alpha-KrF₂, at 1 GPa / GLLB-SC (remark: doubtful: the differences between the cells may be largely numerical noise or rounding) / mean electron effective mass: 1.55 m_e
LuLa₅As₆ (space group C2/m) / PBEsol / formation energy: -1.50 eV/atom
HfSiO₄ (space group I4₁/amd), -1% uniaxial strain along [001] / HSE06 (remark: doubtful: two programs disagree under PBEsol) / mean electron effective mass: 2.98 m_e
MgSiO₃ (space group P2₁/c), +3% biaxial strain in the (100) plane / PBEsol / volume: 11.0 Å³/atom; vs observed: unstrained MgSiO3 (Pbca): volume 10.39 Å³/atom (diffraction)